{"compound": "hexagonal Sn2Ni3Mg", "space_group": "P6/mmm, no. 191", "method": "r2SCAN meta-GGA", "electrons per atom (filled shells, Ni 3d)": 9.0, "band centre from the Fermi level (filled shells, Ni 3d) [eV]": -1.76, "electrons per atom (filled shells, Sn 5s)": 1.5, "band centre from the Fermi level (filled shells, Sn 5s) [eV]": -8.44, "electrons per atom (filled shells, Sn 5p)": 3.2, "band centre from the Fermi level (filled shells, Sn 5p) [eV]": -4.09}
{"compound": "trigonal Am2NpO6", "space_group": "P-3m1, no. 164", "method": "r2SCAN+U", "states at the Fermi level [per eV per atom]": 0.58}
{"compound": "monoclinic IrAc2CaO6", "space_group": "P21/c, no. 14", "method": "r2SCAN meta-GGA", "field gradient Vzz (Ca) [×10²¹ V/m²]": -0.73, "field gradient's asymmetry (Ca)": 0.60, "quadrupole coupling size (Ca) [MHz]": 0.723, "highest NQR line (Ca) [MHz]": 0.149, "field gradient Vzz (Ac) [×10²¹ V/m²]": -23.9, "field gradient's asymmetry (Ac)": 0.27}
{"compound": "monoclinic Ga2NiLa8", "space_group": "C2/m, no. 12", "method": "r2SCAN meta-GGA", "interband ε2 (0.5 eV)": 93, "interband ε2 (0.75 eV)": 60, "interband ε2 (1 eV)": 46, "interband ε2 (1.25 eV)": 42, "interband ε2 (1.5 eV)": 34, "interband ε2 (2 eV)": 26}
{"compound": "monoclinic CeLiO2", "space_group": "P21/c, no. 14", "method": "r2SCAN+U", "mean Bader basin volume (Li) [Å³]": 3.1, "mean Bader basin volume (Ce) [Å³]": 17.6, "mean Bader basin volume (O) [Å³]": 15.1}
{"compound": "tetragonal Al2RhMn", "space_group": "P4/mmm, no. 123", "method": "r2SCAN meta-GGA", "reflectance (450 nm) [%]": 43, "reflectance (550 nm) [%]": 45, "reflectance (633 nm) [%]": 50, "reflectance (650 nm) [%]": 51}
{"compound": "orthorhombic CuPt7Pd2Sb2", "space_group": "Cmmm, no. 65", "method": "r2SCAN meta-GGA", "interband ε2 (0.5 eV)": 102, "interband ε2 (0.75 eV)": 95, "interband ε2 (1 eV)": 62, "interband ε2 (1.25 eV)": 45, "interband ε2 (1.5 eV)": 36, "interband ε2 (2 eV)": 27}
{"compound": "orthorhombic Ga3ScY", "space_group": "Cmcm, no. 63", "method": "r2SCAN meta-GGA", "states at the Fermi level [per eV per atom]": 0.44}
{"compound": "tetragonal Ru2La5Ge", "space_group": "I4/mcm, no. 140", "method": "r2SCAN meta-GGA", "mean Bader charge (La) [e]": 1.04, "mean Bader charge (Ru) [e]": -1.67, "mean Bader charge (Ge) [e]": -1.88}
{"compound": "Ba3SiN3", "space_group": "Cmce", "method": "r2SCAN+rVV10", "states at the Fermi level per eV per atom of its element (Ba 5d)": 0.21, "states at the Fermi level per eV per atom of its element (Si 3p)": 0.007, "states at the Fermi level per eV per atom of its element (N 2p)": 0.028}
{"compound": "C6H12N2NiO6", "space_group": "P21", "method": "HSE06 hybrid DFT", "calculated least direct gap [eV]": 4.90}
{"compound": "Rh3SbTe", "space_group": "Pmc21", "method": "r2SCAN meta-GGA", "permittivity at 633 nm (ε1)": 2.5, "permittivity at 633 nm (ε2)": 25}
{"compound": "tetragonal Cu2La2CaO6", "space_group": "I4/mmm, no. 139", "method": "r2SCAN meta-GGA", "gap slope with pressure [meV/GPa]": 0.4, "calculated gap slope with log volume [eV]": -0.05, "calculated least direct gap slope with log volume [eV]": -0.38, "log moment slope with log volume": 0.39, "hydrostatic bulk modulus [GPa]": 147}
{"compound": "CsRa2BiO5", "space_group": "Immm", "method": "HSE06 hybrid DFT", "calculated band gap [eV]": 2.57}
{"compound": "triclinic CoSb2S2O4F12", "space_group": "P-1, no. 2", "method": "r2SCAN+U+rVV10", "elastic constant (C45) [GPa]": 0.9, "elastic constant (C46) [GPa]": 0.6, "elastic constant (C56) [GPa]": -4.2}
{"compound": "Sr3Ag2", "space_group": "R-3", "method": "r2SCAN meta-GGA", "reflectance (450 nm) [%]": 59, "reflectance (550 nm) [%]": 62, "reflectance (633 nm) [%]": 69, "reflectance (650 nm) [%]": 69}
{"compound": "rhombohedral Zn3Ag2", "space_group": "R-3m, no. 166", "method": "r2SCAN meta-GGA", "interband ε2 (0.5 eV)": 98, "interband ε2 (0.75 eV)": 62, "interband ε2 (1 eV)": 32, "interband ε2 (1.25 eV)": 29, "interband ε2 (1.5 eV)": 16, "interband ε2 (2 eV)": 12}
{"compound": "rhombohedral tantalum ditelluride", "space_group": "R-3m, no. 166", "method": "r2SCAN+rVV10", "volume [Å³/atom]": 27.6, "observed": "TaTe2 (C2/m): volume 26.32 Å³/atom (diffraction)"}
{"compound": "B2 MgLa", "method": "r2SCAN meta-GGA", "volume [Å³/atom]": 31.5, "observed": "volume 31.05 Å³/atom (diffraction)"}
{"compound": "trigonal AuBiSe", "space_group": "P3m1, no. 156", "method": "r2SCAN+rVV10", "field gradient Vzz (Bi) [×10²¹ V/m²]": 5.52, "field gradient's asymmetry (Bi)": 0.00, "quadrupole coupling size (Bi) [MHz]": 56.3, "highest NQR line (Bi) [MHz]": 9.38, "field gradient Vzz (Se) [×10²¹ V/m²]": 4.52, "field gradient's asymmetry (Se)": 0.00}
{"compound": "α-bismuth monobromide", "method": "r2SCAN+rVV10", "elastic constant (C44) [GPa]": 4.3, "elastic constant (C55) [GPa]": 8.4, "elastic constant (C66) [GPa]": 16.4, "elastic constant (C15) [GPa]": 0.3, "elastic constant (C25) [GPa]": 1.1, "elastic constant (C35) [GPa]": 1.6}
{"compound": "triclinic MnTlGe2Br8", "space_group": "P-1, no. 2", "method": "r2SCAN+U+rVV10", "band centre from the valence band top (filled shells, Ge 4s) [eV]": -6.05, "electrons per atom (filled shells, Ge 4p)": 1.7, "electrons per atom (filled shells, Br 4p)": 5.3, "band centre from the valence band top (filled shells, Br 4p) [eV]": -2.18}
{"compound": "Mg14CoSb", "space_group": "P-6m2", "method": "r2SCAN meta-GGA", "volume [Å³/atom]": 21.5}
{"compound": "rhombohedral Gd2Fe17", "space_group": "R-3m", "method": "r2SCAN meta-GGA", "plasma frequency [eV]": 3.21, "rms Fermi velocity [×10⁵ m/s]": 3.31, "resistivity times mean free path [×10⁻¹⁶ Ω m²]": 22.9, "lowest plasma frequency [eV]": 3.18, "highest plasma frequency [eV]": 3.26, "resistivity times mean free path along best axis [×10⁻¹⁶ Ω m²]": 20.3}
{"compound": "orthorhombic PbLiRb2I5", "space_group": "Cmc21, no. 36", "method": "r2SCAN+rVV10", "energy above hull [meV/atom]": 3, "cohesive energy [eV/atom]": 2.84, "density [g/cm³]": 4.63, "formation energy with spin-orbit coupling [eV/atom]": -1.285}
{"compound": "orthorhombic IrSr2P", "space_group": "Amm2, no. 38", "method": "r2SCAN+rVV10", "mean Bader basin volume (Sr) [Å³]": 20.6, "mean Bader basin volume (Ir) [Å³]": 33.7, "mean Bader basin volume (P) [Å³]": 28.1}
{"compound": "tetragonal GaNi5P", "space_group": "P4/mmm, no. 123", "method": "r2SCAN meta-GGA", "plasma frequency [eV]": 2.86, "rms Fermi velocity [×10⁵ m/s]": 5.03, "resistivity times mean free path [×10⁻¹⁶ Ω m²]": 32.0, "lowest plasma frequency [eV]": 2.66, "highest plasma frequency [eV]": 3.20, "resistivity times mean free path along best axis [×10⁻¹⁶ Ω m²]": 25.0}
{"compound": "tetragonal Sn4RhNi3Sr2", "space_group": "P-4m2, no. 115", "method": "r2SCAN meta-GGA", "mean Bader basin volume (Sr) [Å³]": 18.6, "mean Bader basin volume (Ni) [Å³]": 18.0, "mean Bader basin volume (Rh) [Å³]": 22.6, "mean Bader basin volume (Sn) [Å³]": 24.2}
{"compound": "orthorhombic Ga3AsTe3", "space_group": "Pmn21, no. 31", "method": "r2SCAN+rVV10", "calculated least direct gap slope with log volume [eV]": -3.54, "hydrostatic bulk modulus [GPa]": 40.4}
{"compound": "Sc3Cu4Ga7", "space_group": "C2/m", "method": "r2SCAN meta-GGA", "nearest neighbours (Cu–Ga) [Å]": 2.35, "nearest neighbours (Cu–Cu) [Å]": 2.50, "nearest neighbours (Ga–Ga) [Å]": 2.53, "nearest neighbours (Sc–Cu) [Å]": 2.87, "nearest neighbours (Sc–Ga) [Å]": 2.90}
{"compound": "orthorhombic HfCa2H8", "space_group": "Imm2, no. 44", "method": "r2SCAN meta-GGA", "cohesive energy with spin-orbit coupling [eV/atom]": 3.18}
{"compound": "rhombohedral MoVSc2O6", "space_group": "R3, no. 146", "method": "r2SCAN+U shifted to the HSE06 gap", "calculated onset above band gap [eV]": 0.01, "onset of direct absorption at 10 per μm [eV]": 3.14, "direct absorption at 589 nm [per μm]": 0.00, "efficiency of an ideal solar cell 0.5 μm thick by direct absorption [%]": 5.2}